Formula; Space group; Case; Theory; Remark; Result; experiment
WSnO5; Pmn2_1, #31; -; MACE-MPA-0 (machine-learned potential); -; lowest q = 0 optical phonon frequency ν_opt (minus sign if imaginary) 31.05 cm⁻¹; -
ZrHfSrBaO6; Pmmm, #47; +0.75% shear strain between [001] and [010]; DFT-PBE; doubtful: the cells may differ in a second way, such as a distortion that only some of them made, so their differences needn't come from the stated change; electron effective mass m* 0.48 m0; -
CdI2; -; sheet, +1.5% biaxial strain in its plane; SevenNet-0 (machine-learned potential); -; lowest q = 0 optical phonon frequency ν_opt (minus sign if imaginary) 43.23 cm⁻¹; -
TlSe-type InTlS2; -; -; optB88-vdW; -; average volume per atom 26.5 Å3/atom; InTlS2 (P63/mmc): volume = 23.63 Å³/atom (diffraction)